Calculated properties

## Ta5Nb3O20 (C2/m)
DFT-r2SCAN results
formation energy: -3.00 eV per atom

## Na₃GeTeSe₂ (P2₁/c, #14)
DFT-HSE06 results
computed band gap: 2.56 eV

## CaCo₂P₂ (I4/mmm, #139)
DFT-r2SCAN results
volume: 14.1 Å³ per atom

## Cu₃O₄ (P4/mnc, #128)
r2SCAN+U results
net magnetic moment: 0.00 μB per atom

## Cu₂HgSnSe₂S₂ (C2, #5)
r2SCAN+rVV10 results
bulk modulus: 69 GPa

## FeAlN (P4/mmm, #123), elements: metals
DFT-r2SCAN results
energy of the cheapest swap of two unlike atoms: 0.42 eV

## Ta₂SiTe₄ (P2₁/c, #14)
r2SCAN+rVV10 results
shear modulus: 26 GPa
Young's modulus: 65 GPa

## NdErB2N4 (R32)
DFT-r2SCAN results
volume: 11.5 Å³ per atom

## ScRe₃N₆ (P6₃22, #182), metal: Al
DFT-r2SCAN results
reduction limit against Al: 0.95 V
capacity for Al of the first step of reduction: 468 mAh/g

## LiCoPt2 (P4/mmm)
DFT-r2SCAN results
shear modulus: 61 GPa
Young's modulus: 155 GPa

## Hf2TaOs4In (P4/mmm)
DFT-r2SCAN results
formation energy: -0.44 eV per atom

## AgNiF6 (P-1), (011) surface
r2SCAN+U+rVV10 results
ionization potential: 9.21 eV

## Mg₃BiN (Pm3̄m, #221)
DFT-r2SCAN results
formation energy: -0.64 eV per atom

## Gd15CuSi8O40 (P1)
DFT-r2SCAN results
remark: the magnetic order is undecided
largest atomic moment: 6.88 μB
magnetisation: 0.27 T
lead of parallel spins over the best other order: -5 meV per magnetic atom

## H₄TeO₅ (C2/c, #15)
DFT-HSE06 results
computed band gap: 4.44 eV

## GeSb4Se7 (P-3m1)
optB86b-vdW results
density: 5.85 g/cm³
energy above competing phases: -4 meV/atom

## LiAl₇As₆S₂ (P4̄m2, #115)
r2SCAN+rVV10 results
volume: 21.9 Å³ per atom

## BeMoN₂ (P6₃mc, #186)
DFT-r2SCAN results
density: 6.28 g/cm³
cohesive energy: 5.67 eV/atom

## Ca₃IrO₆ (R3̄, #148)
DFT-r2SCAN results
formation energy: -2.36 eV per atom

## BaSr₇Zn₈O₁₆ (Pm, #6)
HSEsol results
net magnetic moment: 0.00 μB per atom

## La₂WMoN₆ (R3, #146)
DFT-r2SCAN results
density: 8.11 g/cm³
energy above competing phases: 9 meV/atom

## Na₂Ta₃Ru₈In₂Sn₅ (P4/mmm, #123)
r2SCAN+rVV10 results
density: 10.35 g/cm³
energy above competing phases: 3 meV/atom
cohesive energy: 5.51 eV/atom
states at Fermi level: 0.21 per eV per atom

## Mg₂SbN₃ (C2/m, #12)
DFT-r2SCAN results
computed least direct gap: 2.83 eV

## ScCo (Pm3̄m, #221)
DFT-r2SCAN results
volume: 15.4 Å³ per atom
measured: volume 15.55 Å³/atom (diffraction)